Calculated properties

formula & space group & case & functional & remark & result & experiment \\
\hline
As$_{2}$Se$_{3}$ & - & two-dimensional (2D) nanosheet, in the As$_{2}$S$_{3}$ lattice & PBEsol+D3 & - & conduction band minimum below the vacuum level 3.83 eV & - \\
Sb & - & two-dimensional (2D) nanosheet & HSE & doubtful: the k-points may have missed a band edge, or a crossing of bands & conduction band minimum below the vacuum level 3.76 eV & - \\
Hf$_{3}$S$_{5}$Te & - & two-dimensional (2D) nanosheet, in-plane strain: +3%, biaxial & HSE06@PBE & - & valence band maximum below the vacuum level 6.57 eV & - \\
Cu$_{3}$TeS$_{3}$Cl & R3m & -1.6% (10-10) biaxial strain & GGA-PBE & - & cell length c 10.17 angstrom; crystal density 4.611 g/cm3; mean NN distance 2.319 angstrom; smallest first-neighbour distance of chlorine 2.458 angstrom; maximum distance from Cl to its first-shell neighbors 2.471 angstrom; (10-10) out-of-plane strain 1.421 % & unstrained Cu3TeS3Cl (R3m): a = 7.361, c = 10.401 Å (293 K, diffraction) \\